Computed values

Al₃P₂Sb in Imm2; PET-OMAD-S (machine-learned potential) (remark: without LO-TO splitting); highest-frequency Γ mode without LO–TO splitting 427 cm-1
BaCaCuAl in R3m; DFT-PBEsol (remark: without LO-TO splitting); highest-frequency Γ mode without LO–TO splitting 265 cm-1
Ga₂In₅Sb₃As₄ in R3m, ε_[0001] = -2.4%, uniaxial; CHGNet 0.3.0 (machine-learned potential) (remark: without LO-TO splitting); highest-frequency Γ mode without LO–TO splitting 167 cm-1
Al₃PSb₂ in P3m1, ε_[0001] = +0.8%, uniaxial; DFT-r2SCAN (remark: without LO-TO splitting); highest-frequency Γ mode without LO–TO splitting 433 cm-1
Ga2Al4P3N3 in P3m1; DFT-PBEsol (remark: without LO-TO splitting); highest-frequency Γ mode without LO–TO splitting 703 cm-1
ordered GaSe₀.₇₅S₀.₂₅ in P6₃mc, -1.2% (0001) biaxial strain; rVV10 (remark: without LO-TO splitting); highest-frequency Γ mode without LO–TO splitting 316 cm-1; vs lab value: unstrained GaSe0.75S0.25 (alloy, P-6m2): highest zone-centre phonon 324.9 cm⁻¹ (300 K, Raman scattering)
AgH₂N in P4̄2₁m; SevenNet-l3i5+D3(BJ) (machine-learned potential) (remark: without LO-TO splitting); highest-frequency Γ mode without LO–TO splitting 3447 cm-1
Zn₃Pb₂Se₃Te₂ in R3m; DFT-PBEsol (remark: without LO-TO splitting); highest-frequency Γ mode without LO–TO splitting 204 cm-1
sodium manganese selenide (NaMnSe₂) in I4̄m2; DFT-r2SCAN (remark: without LO-TO splitting); highest-frequency Γ mode without LO–TO splitting 268 cm-1
tetragonal Ni₃Ta, -1.2% (100) biaxial strain; PET-OMat-S (machine-learned potential) (remark: without LO-TO splitting); highest-frequency Γ mode without LO–TO splitting 245 cm-1
Nb7Ir in I4/mmm, on the lattice of V7Ir; DFT-PBEsol (remark: without LO-TO splitting); highest-frequency Γ mode without LO–TO splitting 363 cm-1
CsZn4BiAs2 in P4/mmm, +2% uniaxial strain along [001], other dimensions held; DFT-r2SCAN (remark: without LO-TO splitting); highest-frequency Γ mode without LO–TO splitting 213 cm-1
ordered Hg₀.₅Zn₀.₅Te in I4̄2d; N12 (remark: without LO-TO splitting); highest-frequency Γ mode without LO–TO splitting 176 cm-1
La₃O₄I in P4/mmm; DFT-PBEsol (remark: without LO-TO splitting); highest-frequency Γ mode without LO–TO splitting 508 cm-1
Hg5STe4 in R3m; PET-MAD-S 1.6 (machine-learned potential) (remark: without LO-TO splitting); highest-frequency Γ mode without LO–TO splitting 236 cm-1
NaBeAs in P63/mmc; DFT-PBEsol (remark: without LO-TO splitting); highest-frequency Γ mode without LO–TO splitting 584 cm-1
ordered In₀.₈Ga₀.₂P₀.₈As₀.₂ in I4̄m2; DFT-PBEsol (remark: without LO-TO splitting); highest-frequency Γ mode without LO–TO splitting 334 cm-1
calcium manganese rhodium phosphide (CaMnRhP₂) in I4̄m2, +1% strain along the [100] axis, no transverse cell relaxation; DFT-HSE06 (remark: without LO-TO splitting); highest-frequency Γ mode without LO–TO splitting 401 cm-1
SrCdO2 in R-3m; DFT (LDA) (remark: without LO-TO splitting); highest-frequency Γ mode without LO–TO splitting 443 cm-1
ZnSiN2 in R3m; MACE-MPA-0 (machine-learned potential) (remark: without LO-TO splitting); highest-frequency Γ mode without LO–TO splitting 967 cm-1
Au₂HPS₄ in P1, +2% (001) biaxial strain; DFT-PBEsol (remark: without LO-TO splitting); highest-frequency Γ mode without LO–TO splitting 2479 cm-1
SrMgO2 in P4/nmm; vdW-DF3-opt2 (remark: without LO-TO splitting); highest-frequency Γ mode without LO–TO splitting 620 cm-1
CaPdAg4 in F-43m, -1% biaxial strain in the (111) plane; DFT-PBEsol (remark: without LO-TO splitting); highest-frequency Γ mode without LO–TO splitting 277 cm-1
Pt₂Au intermetallic in I4/mmm; DFT-PBEsol (remark: without LO-TO splitting); highest-frequency Γ mode without LO–TO splitting 164 cm-1
MgWRu2 in P4/mmm; DFT-PBEsol (remark: without LO-TO splitting); highest-frequency Γ mode without LO–TO splitting 334 cm-1
AlB2-type CrB2 in P6/mmm; MACE-MPA-0 (machine-learned potential) (remark: without LO-TO splitting); highest-frequency Γ mode without LO–TO splitting 917 cm-1
LaCu₄In intermetallic in F4̄3m, -2% (001) biaxial strain; DFT-r2SCAN (remark: without LO-TO splitting); highest-frequency Γ mode without LO–TO splitting 226 cm-1
chalcopyrite CdSnP2 in I-42d, +3% shear strain between [110] and [001]; HISS (remark: without LO-TO splitting); highest-frequency Γ mode without LO–TO splitting 370 cm-1
CsBrF6 in R-3m, +0.75% biaxial strain in the (11-20) plane; SG4 (remark: without LO-TO splitting); highest-frequency Γ mode without LO–TO splitting 546 cm-1; vs lab value: unstrained CsBrF6 (R-3): highest zone-centre phonon 562 cm⁻¹ (powder, Raman)
SiBr₄ in I4̄2m, 4 GPa; rVV10 (remark: without LO-TO splitting); highest-frequency Γ mode without LO–TO splitting 456 cm-1
ZnTl2SnAs4 in I-42m; DFT-r2SCAN (remark: without LO-TO splitting); highest-frequency Γ mode without LO–TO splitting 216 cm-1
Hg₃S₂Se in R3m; SevenNet-0 (machine-learned potential) (remark: without LO-TO splitting); highest-frequency Γ mode without LO–TO splitting 247 cm-1